DFT results

Ge4SSe2Te (Pm) by DFT (PBEsol) (remark: doubtful) => m_e* 0.22 mₑ
marcasite-type RuAs2 by DFT-LDA => Θ_D (elastic) 485.7 K
Fe7Ni (Im-3m), under uniaxial strain of +3% in the [110] direction by DFT (PBE) => crystal density 7.954 g/cm³, average nearest-neighbor distance 2.455 Å, min. Fe–1NN distance 2.455 Å, first-shell Fe bond distance (max.) 2.505 Å, average lateral strain -0.705 %
Cu2NiSe3 (P-6m2) by MACE-MPA-0 (machine-learned potential) => average volume per atom 19.7 A^3/atom
K2TlBiCl6 (Fm-3m) by AM05 => directional harmonic mean hole mass ⟨1/m_h*⟩⁻¹ 0.199 mₑ
SnSSe (Cc) by DFT (PBE) => m_e* 0.33 mₑ
L21 LuCu2In by DFT (PBEsol) => average volume per atom 16.7 A^3/atom [observed: volume = 17.24 Å³/atom (diffraction)]
YGa4AlN6 (P3m1) by DFT (PBE) => average volume per atom 12.6 A^3/atom
TaWO4 (I-4m2) by r2SCAN meta-GGA => crystal density 10.55 g/cm³, average nearest-neighbor distance 1.992 Å, a-axis lattice constant 3.983 Å, c 8.504 Å, avg. NN distance at the Ta site (6 neighbors) 2.036 Å
NbW6 (Fmmm), -2% uniaxial strain along [100] by GFN1-xTB (tight binding) => E_strain 5.146 meV per atom, tension-positive uniaxial stress -5.163 GPa
Ti2TaVSi4 (Pmmm) by PET-OMat-S (machine-learned potential) => E_f -0.39 eV/atom
Pb2BiVO6 (P4/mmm), pressurized to 3 GPa by rev-vdW-DF2 (remark: not the ground state) => magnetic moment 0.10 μ_B/atom